DFT results

When SrPt2InSb in P2_1/m is calculated with PET-OMat-S (machine-learned potential), the volume is 23.8 Å³ per atom. We ran PET-OMAD-S (machine-learned potential) on MoCu in P4/mmm and found that its volume is 13.4 Å³ per atom. We ran GFN1-xTB (tight binding) on Nb2MoWS6Se2 in P1 and found that its volume is 16.8 Å³ per atom. We ran HSE06 on NiAs-type SnCu in P63/mmc and found that its volume is 18.9 Å³ per atom. In experiments on it, the volume is 19.33 Å³/atom (diffraction). When Bi3SbS2Se4 in Pm is calculated with r2SCAN+D3(BJ), the volume is 27.6 Å³ per atom. We ran r²SCAN on In3Ga3Al4P6Sb4 in Cm and found that its volume is 25.3 Å³ per atom. When Mg2HgZnSe3S in Cm is calculated with PBEsol, the volume is 24.9 Å³ per atom. When Sc4Ru3Rh in Fmmm is calculated with PET-OMat-S (machine-learned potential), the volume is 16.6 Å³ per atom.